Calculated properties

Task: estimate the AM05 result for RuZrTaN3 (space group No. 174).
Answer: DOS within ~0.2 eV of EF 0.597 states/eV per atom

Task: estimate the LDA result for BAlN2 (space group No. 115).
Answer: computed bandgap 3.0 eV

Q: What does PBE+D3 give for ZnMgO2 (space group No. 156) (-1.5% strain applied along the [0001] axis)?
A: The computed Eg (direct) is 1.800 eV.
Measurements on ZnMgO2 (alloy, P63mc) find a band gap of 4.5 eV (film).

Q: What does PBE give for HfBaGe2O7 (space group No. 74) (remark: doubtful: it includes the strain energy of another functional's geometry)?
A: The enthalpy of formation is -2.2 eV/atom.

Q: What does MACE-MPA-0 (machine-learned potential) give for Ni4Nb (space group No. 87)?
A: The Hill shear modulus is 84.22 GPa, the polycrystalline Young's modulus (Hill) is 222.6 GPa, the elastic modulus C11 is 291.0 GPa, the elastic modulus C12 is 153.8 GPa, the elastic modulus C13 is 172.1 GPa and the elastic modulus C33 is 293.9 GPa.

Task: estimate the PBEsol result for zinc tin nitride (space group No. 216).
Answer: enthalpy of formation -0.1 eV/atom

Q: What does SCAN give for Cu5In3O4 (space group No. 6)?
A: The computed bandgap is 0.2 eV.

Task: estimate the r2SCAN+D3(BJ) result for ZnCdCl2Br2 (space group No. 8).
Answer: mh* (harmonic average over directions) 1.111 mₑ

Q: What does r2SCAN give for GeSi5N8 (space group No. 82) ((100) biaxial strain, ε = +1.5%) (remark: without LO-TO splitting)?
A: The highest-frequency Γ mode without LO–TO splitting is 939 cm⁻¹.

Q: What does PBEsol give for a nanosheet of germanium selenide (+1.5% in-plane biaxial strain)?
A: The nearest-neighbor distance averaged over all atoms is 2.501 angstrom, the out-of-plane distance between the outermost atoms is 2.616 angstrom, the shortest bond length from Ge to its first coordination sphere is 2.501 angstrom and the distance from germanium to the furthest atom in its first coordination sphere is 2.677 angstrom.

Task: estimate the optB88-vdW result for Ag2PbGeTe4 (space group Ama2) (remark: doubtful: it includes the strain energy of another functional's geometry).
Answer: enthalpy of formation -0.1 eV/atom

Q: What does GFN1-xTB (tight binding) give for GaIn3N4 (space group No. 6) ((001) biaxial strain, ε = -1.5%)?
A: The elastic strain energy is 3.300 meV per atom and the ⟨σ∥⟩ (tension positive) is -2.133 GPa.

Task: estimate the PBE+D3(BJ) result for Sn2W2S3Se5 (space group No. 156) (P = 2 GPa).
Answer: volume change -3.885 %

Task: estimate the RPBE result for NbTaS5 (space group No. 38) (remark: doubtful: it includes the strain energy of another functional's geometry).
Answer: enthalpy of formation -0.6 eV/atom

Q: What does LDA give for CsMgF3 (space group Pm-3m)?
A: The low-frequency dielectric constant is 7.

Q: What does EAM (force field) give for CoNi7Al8 (space group Pmmm) (+1% biaxial strain in the (001) plane, other dimensions held)?
A: The elastic strain energy is 2.364 meV per atom and the ⟨σ∥⟩ (tension positive) is 3.237 GPa.

Task: estimate the PET-OMat-S (machine-learned potential) result for AlScInN3 (space group No. 156).
Answer: enthalpy of formation -0.9 eV/atom

Q: What does GW (G₀W₀@PBEsol) give for zinc-blende SiGe (space group F-43m) (+3.6% biaxial strain in the (110) plane, other dimensions held)?
A: The computed Eg (direct) is 1.502 eV.

Task: estimate the PBEsol result for WHfO5 (space group No. 31).
Answer: cell length a 3.835 angstrom, b-axis lattice constant 3.903 angstrom, c 13.21 angstrom, ρ 7.430 g cm⁻³, nearest-neighbor distance averaged over all atoms 1.893 angstrom and shortest bond length from Hf to its first coordination sphere 1.966 angstrom

Task: estimate the GW (G₀W₀@PBE) result for zinc-blende GaSb (space group F-43m) (-2.4% uniaxial strain along [001], other dimensions held) (remark: doubtful: the step to a band edge, which was taken from another method's bands, may not hold here).
Answer: computed Eg (direct) 1.128 eV
Measurements on unstrained GaSb (F-43m) find a band gap of 0.67 eV.

Task: estimate the PBEsol result for BiLa2Sb3 (space group No. 39) ((001) biaxial strain, ε = -2%) (remark: doubtful).
Answer: DOS within ~0.4 eV of EF 0.433 states/eV per atom and elastic strain energy 8.892 meV per atom

Q: What does PBE+D3(BJ) give for ReMoW2S8 (space group No. 187) (sheared by +4.5% between the [1-100] and [0001] axes)?
A: The DOS within ~0.4 eV of EF is 0.255 states/eV per atom, the elastic strain energy is 2.406 meV per atom and the shear stress is 0.890 GPa.

Task: estimate the PBE result for zinc telluride (space group No. 181).
Answer: computed Eg (direct) 0.266 eV
As measured, ZnTe (F-43m) has a band gap of 2.26 eV.

Task: estimate the PW91 result for MnWF6 (space group R-3) (+0.8% biaxial strain in the (0001) plane).
Answer: DOS within ~0.2 eV of EF 0.838 states/eV per atom, spin polarization near EF -100 % and maximum local spin moment 4.564 μ_B

Q: What does MACE-MPA-0 (machine-learned potential) give for CaBaF4 (space group No. 123) ((001) biaxial strain, ε = +2%)?
A: The elastic strain energy is 4.882 meV per atom and the ⟨σ∥⟩ (tension positive) is 2.203 GPa.

Q: What does PBE give for NiAs-type manganese selenide?
A: The frequency of the lowest Γ-point optical mode (negative values denote imaginary frequencies) is 83.46 cm⁻¹.

Task: estimate the r2SCAN result for GaIn2AlAs4 (space group No. 111) (-0.8% strain applied along the [001] axis).
Answer: mean lateral strain ε_lat 0.273 %

Q: What does PBEsol give for Pd3YGe (space group No. 99)?
A: The enthalpy of formation is -0.8 eV/atom.

Task: estimate the PET-MAD-S 1.6+D3(BJ) (machine-learned potential) result for Ge5SiN8 (space group F-43m) (-1% biaxial strain in the (001) plane).
Answer: elastic strain energy 2.865 meV per atom and ⟨σ∥⟩ (tension positive) -4.878 GPa

Q: What does rev-vdW-DF2 give for MoWSeTe2S (space group No. 156) ((0001) biaxial strain, ε = +1%)?
A: The strain component in the direction normal to (0001) is -0.454 %.

Q: What does HSE06 give for Sn2Sb2Se5 (space group Cm) (-1% uniaxial strain along [100])?
A: The computed bandgap is 0.0 eV.

Task: estimate the GFN1-xTB (tight binding) result for a sheet of WMoS4 (+1.6% uniaxial strain along a shortest lattice vector).
Answer: elastic strain energy 2.234 meV per atom and uniaxial stress (tension positive) 1.440 N/m